Crystal & Space group & Case & experimental value & Method & Remark & Volume [A^3/atom] \\
\hline
Tl2HgSiSe4 & I-42m & - & - & PBEsol+U & - & 31 \\
Ba2IrNiO6 & Fm-3m & under biaxial strain of +1% in the (001) plane & - & r²SCAN+rVV10 & - & 13 \\
ordered Mg0.5Zn0.5O & Cmmm & under biaxial strain of +0.5% in the (001) plane & - & rigid-ion Morse (force field) & - & 12 \\
AgC4N3 & Ima2 & - & - & r²SCAN+D3(BJ) & - & 15 \\
TiAgAl6 & P4/mmm & - & - & rMS-RPBEl & - & 16 \\
Ag2TeI4 & I4/m & under biaxial strain of -1.6% in the (100) plane & - & r2SCAN meta-GGA & - & 36 \\
VAuAl & P63/mmc & - & - & HSE06 hybrid DFT & not the ground state & 16 \\
ordered Mg0.8Zn0.2S0.8Se0.2 & R3m & - & - & DFT-LDA & - & 22 \\
CrB-type WB & - & uniaxially strained by -2.4% along [010] & unstrained WB (I41/amd): volume = 10.27 Å³/atom (diffraction) & r²SCAN-L & - & 10 \\
BaMgSe2 & Cmcm & - & - & r2SCAN meta-GGA & - & 30 \\
BeZn2Te3 & P3m1 & under an applied pressure of 1 GPa & - & PET-MAD-S 1.6+D3(BJ) (machine-learned potential) & - & 26 \\
Hf3GeO8 & C2/m & - & - & r2SCAN meta-GGA & - & 12 \\